Computed values

Cs2Pu2HfSe6 (space group C2/m, no. 12) by r2SCAN+rVV10 => net magnetic moment μ 0.9 μB/atom
Na2CdMnBr6 (space group R3, no. 146) by r2SCAN+U+rVV10 => net magnetic moment μ 0.0 μB/atom
Fe6GaGe (space group P4/mmm) by DFT (r2SCAN) => net magnetic moment μ 1.9 μB/atom
EuRu2GeAs (space group I4mm) by DFT (r2SCAN) => net magnetic moment μ 1.4 μB/atom
CrGeTe3 (space group R-3, no. 148) by r2SCAN+rVV10 => net magnetic moment μ 0.6 μB/atom; vs experimental value: net moment = 0.6 μB/atom (roughly, at 2 K, by SQUID magnetometry, on a single crystal)
RbCuAuCl6 (space group P1) by r2SCAN+U+rVV10 => net magnetic moment μ 0.1 μB/atom
Co3Ni4 (space group I4/mmm, no. 139) by DFT (r2SCAN) => net magnetic moment μ 1.2 μB/atom
CsNiPaS3 (space group P21/m, no. 11) by r2SCAN+rVV10 => net magnetic moment μ 0.0 μB/atom
CsTlCuCl6 (space group C2, no. 5) by r2SCAN+rVV10 => net magnetic moment μ 0.1 μB/atom
EuScSi2O7 (space group C2, no. 5) by DFT (r2SCAN) => net magnetic moment μ 0.5 μB/atom
FePO4 (space group Pc, no. 7) by r2SCAN+U => net magnetic moment μ 0.0 μB/atom
YZrIrO6 (space group P-31c, no. 163) by DFT (r2SCAN) => net magnetic moment μ 0.0 μB/atom
Zr2Mn3Ir (space group R-3m, no. 166) by DFT (r2SCAN) => net magnetic moment μ 0.4 μB/atom
TaCo2Pd (space group P4/mmm, no. 123) by DFT (r2SCAN) => net magnetic moment μ 0.2 μB/atom
CsBiMnSe3 (space group Cmcm) by r2SCAN+rVV10 => net magnetic moment μ 0.0 μB/atom
C5H6MnN8 (space group Fdd2) by r2SCAN+rVV10 => net magnetic moment μ 0.0 μB/atom
Bi2NiScO6 (space group Pc, no. 7) by r2SCAN+U => net magnetic moment μ 0.0 μB/atom
LiFeI4 (space group P-42c, no. 112) by r2SCAN+U+rVV10 => net magnetic moment μ 0.0 μB/atom
CrFePt14 (space group P4/mmm) by DFT (r2SCAN) => net magnetic moment μ 0.0 μB/atom
LaFeCoAs2 (space group I-4m2) by DFT (r2SCAN) => net magnetic moment μ 0.0 μB/atom
MnNiIrAl (space group F-43m) by DFT (r2SCAN) => net magnetic moment μ 1.2 μB/atom
MnCu3Zn12 (space group P4/mmm) by DFT (r2SCAN) => net magnetic moment μ 0.2 μB/atom
CrHfTe4 (space group P2/m) by r2SCAN+rVV10 => net magnetic moment μ 0.4 μB/atom
LaCoAg (space group Pmma, no. 51) by DFT (r2SCAN) => net magnetic moment μ 0.0 μB/atom